Simulation summary

Calculations on skutterudite Sn3Ir2S3 in R-3 with hybrid DFT (HSE06) yield a calculated least direct gap of 1.36 eV, a calculated band gap with spin-orbit coupling of 1.34 eV and a calculated least direct gap with spin-orbit coupling of 1.40 eV.
With r2SCAN+U, we obtain for scheelite-type terbium chromate(V) (remark: 4f levels left out) a calculated least direct gap of 0.85 eV.
Calculations on SnNa₂KF₈ in P2/m with hybrid DFT (HSE06) yield a calculated least direct gap of 4.47 eV and a calculated band gap with spin-orbit coupling of 4.46 eV.
With r2SCAN+U, we obtain for Re₂CuBa₄O₁₂ in C2/m a calculated least direct gap of 2.14 eV and a calculated band gap with spin-orbit coupling of 2.07 eV.
With hybrid DFT (HSE06), we obtain for ZrCe₂Se₅ in Pnma a calculated least direct gap of 1.34 eV.
With hybrid DFT (HSE06), we obtain for chalcopyrite Ga₂AsP a calculated least direct gap of 2.06 eV and a calculated band gap with spin-orbit coupling of 1.99 eV. Experiment gives Ga2AsP (alloy, F-43m) a band gap of 2.0 eV (300 K). Experiment gives GaP0.5As0.5 (alloy, F-43m) a smallest direct gap of 2.04 eV (polycrystal, 1e+17 carriers per cm³, 300 K, electroreflectance).
Calculations on Ni₂MgRb₃F₉ in P-3m1 with hybrid DFT (HSE06) yield a calculated least direct gap of 6.40 eV.
Calculations on KLuS₂ (potassium lutetium sulfide) in P6₃/mmc with hybrid DFT (HSE06) yield a calculated least direct gap of 4.17 eV and a calculated band gap with spin-orbit coupling of 3.25 eV. When KLuS2 (R-3m) is measured, the optical gap is 4.03 eV (at room temperature, by photoluminescence excitation, on Eu-doped single-crystalline platelets).
Calculations on calcium ferrite-type MgAl2O4 in Pnma with GW (G0W0@r2SCAN) yield a calculated least direct gap of 8.73 eV, a quasiparticle weight at valence top of 0.82 and a quasiparticle weight at conduction bottom of 0.86.
Calculations on In₅LiO₈ in F-43m with hybrid DFT (HSE06) yield a calculated least direct gap of 2.47 eV and a calculated band gap with spin-orbit coupling of 2.47 eV.
With hybrid DFT (HSE06), we obtain for C21H14ClFO2 in P-1 a calculated least direct gap of 3.17 eV and a calculated band gap with spin-orbit coupling of 3.17 eV.
With hybrid DFT (HSE06), we obtain for Cs2ThBr4Cl2 in C2/m a calculated least direct gap of 5.27 eV, a calculated band gap with spin-orbit coupling of 5.19 eV and a calculated least direct gap with spin-orbit coupling of 5.19 eV.
With hybrid DFT (HSE06), we obtain for ZnMgGeO₄ in P4₁22 a calculated least direct gap of 4.17 eV and a calculated band gap with spin-orbit coupling of 4.16 eV.
With hybrid DFT (HSE06), we obtain for AcCeK₂Te₄ in P2/m a calculated least direct gap of 2.36 eV.
Calculations on Ce₂O₂Se (cerium oxyselenide) in P-3m1 with hybrid DFT (HSE06) yield a calculated least direct gap of 2.71 eV.
With hybrid DFT (HSE06), we obtain for Sr₂FeP₃O₁₂ in C2/c a calculated least direct gap of 2.00 eV.
Calculations on VCuAgO₄ in I-4 with r2SCAN+U yield a calculated least direct gap of 1.16 eV.
With hybrid DFT (HSE06), we obtain for Fe2Se3S in Pm a calculated least direct gap of 1.99 eV and a calculated band gap with spin-orbit coupling of 1.60 eV.
Calculations on Rb₂B₂Se₇ in C2/c with hybrid DFT (HSE06) yield a calculated least direct gap of 2.90 eV and a calculated band gap with spin-orbit coupling of 2.81 eV.
Calculations on K7Fe4Te8 in Cc with r2SCAN+rVV10 yield a calculated least direct gap of 0.76 eV and a calculated band gap with spin-orbit coupling of 0.71 eV.
With hybrid DFT (HSE06), we obtain for IrYCaO₆ in P-31c a calculated least direct gap of 0.33 eV.
Calculations on Na2CdBr4 in Cmmm with hybrid DFT (HSE06) yield a calculated least direct gap of 4.38 eV, a calculated band gap with spin-orbit coupling of 4.27 eV and a calculated least direct gap with spin-orbit coupling of 4.27 eV.
Calculations on Rb₁₀Se₄S in I4/m with r2SCAN+rVV10 yield a calculated least direct gap of 2.19 eV.
With hybrid DFT (HSE06), we obtain for NiSnF6 in R-3 a calculated least direct gap of 5.43 eV and a calculated band gap with spin-orbit coupling of 5.40 eV.